DFT results

## TaV$_2$Ni$_6$Hg$_3$ (space group Cmmm)
BEEF-vdW results
volume: 14.8 A^3/atom

## C$_{10}$H$_6$Cl$_2$N$_2$S$_2$ (space group P$\bar{1}$), at 4 GPa
r2SCAN+D3(BJ) results
electron effective mass: 0.73 mₑ

## CaCu2GeSe4 (space group I-4)
optB88-vdW results
electron effective mass: 0.12 mₑ

## Sc$_2$InGa$_2$N$_5$ (space group P$\bar{1}$), P-1 order with 56% unlike pairs
GAM results
remark: doubtful
harmonic average of the effective mass of holes over crystal directions: 0.492 mₑ

## SiSSe (space group P2$_1$/c), -2% uniaxial strain along [001]
HSE06+D3 results
strong-absorption edge at α = 10 × 10⁴ cm⁻¹: 4.434 eV
reflectance R at λ = 589 nm: 14.88 %
589 nm refractive index: 2.256
k (589 nm): 0.000
193 nm refractive index: 2.933
k (193 nm): 1.113

## Pt2Al3 (space group P-3m1), -1.2% uniaxial strain along [0001]
MEAM (force field) results
strain energy E$_s$: 1.859 meV atom⁻¹
longitudinal stress in uniaxial tension (+) or compression (−): -3.125 GPa

## InGeP (space group P63mc)
optPBE-vdW results
volume: 23.8 A^3/atom

## Ti2IrGe2 (space group P4/mbm)
r²SCAN results
volume: 15.6 A^3/atom

## Li$_2$Ga$_2$SiS$_6$ (space group Cc)
GGA-PBEsol results
volume: 20.2 A^3/atom

## Co$_2$Al (space group P6$_3$/mmc)
MACE-MPA-0 (machine-learned potential) results
heat of formation: -0.23 eV atom⁻¹

## Mn$_3$Cu$_2$IrSi$_6$ (space group C2/m)
r²SCAN results
density of states N(E) averaged over approximately E$_F$ ± 0.4 eV: 0.457 states/eV per atom
G$_{VRH}$: 61.89 GPa
isotropic Young's modulus in the Voigt–Reuss–Hill (VRH) scheme: 169.6 GPa
isotropic Poisson ratio (VRH): 0.370
polycrystalline longitudinal sound velocity: 6.168 km s⁻¹
v$_t$ (polycrystal): 2.802 km s⁻¹

## Ir$_2$Si (space group P$\bar{6}$2m)
GGA-PBEsol results
density of states N(E) averaged over approximately E$_F$ ± 0.2 eV: 0.866 states/eV per atom

## MgPtO$_3$ (space group P6$_3$22)
DFT-LDA results
harmonic average of the effective mass of holes over crystal directions: 2.518 mₑ

## Pb$_2$Cd$_2$SnS$_5$ (space group I4mm), +0.5% biaxial strain in the (110) plane
HSE results
(110) out-of-plane strain: -0.124 %

## C8H6Br4 (space group P-1)
EV93 results
electron effective mass: 3.34 mₑ

## zinc-blende AlN, at 9 GPa
r²SCAN results
remark: doubtful
harmonic average of the effective mass of holes over crystal directions: 0.707 mₑ

## C$_{34}$H$_{22}$S$_4$ (space group C2/m), at 0.5 GPa
rVV10 results
a-axis lattice constant: 10.40 Å
b lattice parameter: 20.85 Å
cell parameter along the c axis: 5.871 Å
density ρ: 1.476 g cm⁻³
mean NN distance: 1.197 Å
shortest S–neighbor distance in the first coordination shell: 1.761 Å
observed: C34H22S4 (C2/m): a = 10.868, b = 20.973, c = 5.946 Å (single crystal, 150 K, single-crystal X-ray diffraction, on the paper's own axes)

## AuInGeSe$_2$S$_2$ (space group C2), +1.6% uniaxial strain along [100]
HSE results
electron effective mass: 0.17 mₑ

## C$_{19}$H$_{14}$F$_6$N$_2$ (space group P$\bar{1}$), at 1 GPa
MGGAC results
remark: doubtful
harmonic average of the effective mass of holes over crystal directions: 4.352 mₑ

## Ca$_2$Ni$_3$CuSiGe (space group P3m1)
GGA-PBEsol results
volume: 17.0 A^3/atom

## Sb$_4$S$_3$Se$_2$Te (space group P3m1), +1.5% uniaxial strain along [1-100]
HSE06+D3 results
theoretical E$_{gap}$: 0.65 eV

## KPrS$_2$ (space group R$\bar{3}$m), +1.6% biaxial strain in the (0001) plane
r²SCAN results
remark: doubtful: the cells may be in different spin or electronic states, so their differences needn't come from the stated change
density of states N(E) averaged over approximately E$_F$ ± 0.2 eV: 1.516 states/eV per atom
mean Fermi velocity ⟨v$_F$⟩: 0.527 10⁵ m/s

## HfTiZr$_4$Si$_4$ (space group P4/m)
r²SCAN results
a-axis lattice constant: 6.965 Å
cell parameter along the c axis: 3.730 Å
density ρ: 6.458 g cm⁻³
mean NN distance: 2.621 Å
shortest Ti–neighbor distance in the first coordination shell: 2.738 Å
maximum first-shell Ti–neighbour separation r$_{max}$: 2.738 Å

## NaAcPb2S4 (space group Fmmm)
GGA-PBEsol results
theoretical E$_{gap}$: 0.78 eV